compound  space group  case  functional  remark  calculated band gap [eV]  measured
monoclinic Ni2GeSi  P21/m  -  optB86b-vdW  -  0.00  -
trigonal W4S3Se4Te  P3m1  pressure: 1 GPa  GFN1-xTB (tight binding)  -  0.68  -
tetragonal Hf2TiNb2N5 (hafnium titanium niobium nitride)  I4mm  -  r2SCAN  -  0.00  -
trigonal TlAuSnF6 (thallium gold tin fluoride)  P3m1  -  AM05  -  1.82  -
cubic SrTiO3  Pm-3m  +0.8% biaxial strain in the (001) plane  GLLB-SC  -  3.97  unstrained SrTiO3 (perovskite, Pm-3m): band gap = 3.3 eV
trigonal Mg3S2Se  P-3m1  ε_biax = +2% in the (11-20) plane  GW (G0W0 from PBE)  -  2.99  -
monoclinic BaCa3O4 (barium calcium oxide)  C2/m  fixed SrCa3O4 cell  PBE+D3(BJ)  -  2.85  -
tetragonal Al3Te2S  I4/mmm  pressure: 3 GPa  r²SCAN+rVV10  -  0.00  -
ferroelectric lithium tantalate  -  under biaxial strain of +2.4% in the (0001) plane, other dimensions fixed  PBE  -  3.70  unstrained LiTaO3 (R3c): band gap = 4.8 eV
rhombohedral magnesium metastannate  R32  -  PBE+D3  -  2.29  MgSnO3 (phase not stated): optical gap = 3.38 eV (film, direct allowed, spray-deposited from 1:1 Mg:Sn solution, annealed at 500 C, Tauc plot)
tetragonal Cd3F2Br4  I4/mmm  pressure: 1.5 GPa  HSE06@PBE  -  2.97  -
MoReS4  -  sheet, +0.75% biaxial strain in its plane  LDA  -  0.00  -
trigonal LuY2Ni3Sb3 (lutetium yttrium nickel antimonide)  P3m1  uniaxially strained by +2% along [11-20]  revPBE  -  0.19  -
Al4PAsSb2  P3m1  -  PBE  -  0.34  -
zirconium pentatelluride  -  two-dimensional crystal, biaxial in-plane strain ε = +0.8%  TPSS  -  0.00  -
cubic Li8S3O  Pm-3m  -  HSE06@PBE  -  4.06  -
CdZn2O3  P63mc  -  WC  doubtful: the gap is so narrow that the bands may be crossed or inverted  0.08  -
Sr4RhSbO8  C2/m  -  PBE  -  0.00  -
hexagonal molybdenum monoarsenide  P63/mmc  -  WC  -  0.00  -
monoclinic InGaSTe  Pm  ε_biax = +1.6% in the (001) plane  HSE06@PBE  -  1.37  -
rock-salt barium selenide  -  ε_biax = +1.6% in the (001) plane  GW (G0W0 from PBE)  -  3.22  unstrained BaSe (Fm-3m): band gap = 3.6 eV
hexagonal MgIn2GeO6  P-6m2  -  PBE  -  0.00  -
monoclinic BiSbS3  C2  ε_biax = +3% in the (001) plane  HSE06@PBE  -  1.53  -
monoclinic SnZn3O4 (tin zinc oxide)  Cm  -  WC  -  0.74  -